## NaMnAsO4 (I-4, tetragonal), spins parallel
r²SCAN results
volume: 15.6 Å^3/atom
expt.: NaMnAsO4 (Pnma): volume 12.76 Å³/atom (diffraction)